Simulation summary

compound & space group & system & measured & functional & result \\
\hline
ordered Sr0.75Ca0.25Si2 & R32 & - & - & DFT (r2SCAN) & bulk modulus B0 65 GPa \\
CsBaBr3 & R3c & - & - & full matrix elements in PBEsol, on HSE06's bands & mobility of electrons from a full-matrix-element calculation 22 cm² V⁻¹ s⁻¹; μp (full-matrix-element calculation) 0.0 cm² V⁻¹ s⁻¹ \\
Ag2ZnGeTe4 & I-4 & start: r²SCAN & - & GW (G0W0 from r2SCAN) & computed band gap Eg 0.88 eV \\
CaAl2Si2 & P-3m1 & - & volume = 21.11 Å³/atom (diffraction) & DFT (r2SCAN) & average volume per atom 21.0 Å³ per atom \\